Computed values

| crystal | space group | measured | functional | λ_ep |
|---|---|---|---|---|
| V5Ba2As5 | I4/m, tetragonal | - | linear response in PBEsol | 0.43 |
| Ru7B3 | P63mc, hexagonal | electron–phonon coupling constant 0.48 (hexagonal Ru7B3, ceramic, by McMillan's formula, specific heat and Tc) | linear response in PBEsol | 1.03 |